We ran DFT (LDA) on TiZnGa2 (P4/mmm) and found that its density of states within about 0.2 eV of the Fermi energy is 0.293 states/eV per atom and its average vF is 6.544 10⁵ m/s. When VIr2Ni2 (C2/m) is calculated with DFT-r2SCAN, the crystal density is 14.70 g/cm3, the nearest-neighbor distance averaged over all atoms is 2.556 Å, the unit-cell parameter a is 8.140 Å, the b-axis lattice constant is 3.690 Å, the lattice parameter c is 5.740 Å and the cell angle beta (conventional cell) is 133.6 degrees. When ordered GeSe0.5Te0.5 (R3m) (uniaxial [1-100] strain of +3%) is calculated with DFT-HSE06, the computed minimum direct band gap is 1.447 eV. When Pb5Sn2S5Se2 (R3m) is calculated with MACE-MPA-0 (machine-learned potential), the V/N is 27.4 Å^3/atom. When ordered Mg0.4Hg0.4Zn0.2S (I-4m2) is calculated with DFT-r2SCAN, the electron band mass is 0.19 m₀. When Ge5Si3 (Cm) (-2% biaxial strain in the (010) plane) is calculated with Tersoff (force field), the E_strain is 10.50 meV per atom and the mean in-plane stress σ∥ (positive = tensile) is -4.020 GPa. We ran AM05 on Ni3Ag3Sn2 (P-6m2) and found that its V/N is 15.2 Å^3/atom. We ran r2SCAN+D3(BJ) on La4Ge2Br3Cl (Cm) and found that its mean bond length between the La site and its 6 nearest neighbours is 3.062 Å. When Ag2HgSnS2Se2 (Fmm2) ((001) plane strained biaxially by +1.2%) is calculated with DFT-r2SCAN, the lowest q = 0 optical phonon frequency ν_opt (minus sign if imaginary) is 16.83 cm⁻¹. We ran DFT-PBEsol on AgCuO2 (Pmmm) and found that its formation energy from the elements is -0.39 eV per atom. When Cs5AgBr4 (I4/mmm) is calculated with PBEsol+D3(BJ), the formation energy from the elements is -1.55 eV per atom. We ran DFT-r2SCAN on Ca2RuNi2 (Immm) and found that its bulk resistivity at room temperature is 20.8 micro-ohm cm. We ran DFT-r2SCAN on InBiO4 (Cmmm) ((001) plane strained biaxially by +1.5%) and found that its distance from O to its farthest first-shell neighbor is 2.216 Å and its out-of-plane strain normal to (001) is -1.065 %. We ran DFT-r2SCAN on Ca2InGaN2 (P4mm) (at 9 GPa) (remark: without LO-TO splitting) and found that its highest phonon wavenumber at q = 0 (without LO–TO splitting) is 746 cm⁻¹. When ordered Sn0.3Si0.7 (I-4m2) (pressure: 0.5 GPa) is calculated with HISS, the V/N is 23.5 Å^3/atom. We ran DFT-r2SCAN on Cs2LiIrCl6 (P-3m1) (remark: without LO-TO splitting) and found that its highest phonon wavenumber at q = 0 (without LO–TO splitting) is 324 cm⁻¹. We ran DFT-r2SCAN on VMnAs (P4/nmm) and found that its unit-cell parameter a is 3.697 Å, its lattice parameter c is 6.537 Å, its crystal density is 6.721 g/cm3 and its nearest-neighbor distance averaged over all atoms is 2.558 Å. Measurements on VMnAs (P4/nmm) find a = 3.722, c = 6.483 Å (diffraction). We ran DFT-r2SCAN on Ba2CaWO6 (C2/m) (uniaxial [001] strain of -2%) and found that its low-frequency dielectric constant is 26.6. We ran DFT-r2SCAN on MgCd2ZnTe4 (R3m) (remark: without LO-TO splitting) and found that its highest phonon wavenumber at q = 0 (without LO–TO splitting) is 268 cm⁻¹. We ran DFT-PBEsol on La3AuN3 (P4/mmm) and found that its C33 is 308.7 GPa, its C44 is 54.97 GPa, its Hill-averaged Poisson ratio is 0.280, its vL (polycrystal) is 5.028 km/s, its transverse elastic wave velocity in the polycrystal is 2.781 km/s and its θD from elastic constants is 352.6 K. We ran HLE17 on CaIn2Se4 (I422) and found that its hole effective mass (harmonic mean over directions) is 0.792 m₀. We ran DFT-HSE06 on Hf8CuRuRh2 (I4/mmm) and found that its density of states within about 0.4 eV of the Fermi energy is 0.529 states/eV per atom. We ran DFT (LDA) on Hf3NiIr2Cu3Al3 (Imm2) (remark: doubtful: it includes the strain energy of another functional's geometry) and found that its formation energy from the elements is -0.62 eV per atom. We ran PBEsol+D3(BJ)-ATM on MgB2GeN4 (I-42m) (remark: without LO-TO splitting) and found that its highest phonon wavenumber at q = 0 (without LO–TO splitting) is 932 cm⁻¹.